At the PBEsol level, monoclinic lanthanum scandium oxide (space group #11) (remark: doubtful) shows a hole mass (harmonic mean over directions) of 2.280 m_e.
According to rev-vdW-DF2, triclinic H5AsP2O10 (space group #2) (remark: doubtful) has a hole mass (harmonic mean over directions) of 6.972 m_e.
Measurements on WS2 (single layer, P63/mmc) find a hole mass of 0.4 m_e (monolayer, film, 110 K, ARPES). According to PBE+D3(BJ), 3R-tungsten(IV) sulfide has a hole mass (harmonic mean over directions) of 0.622 m_e.
According to PBE, monoclinic disodium carbonate (space group #12) (remark: doubtful) has a hole mass (harmonic mean over directions) of 3.055 m_e.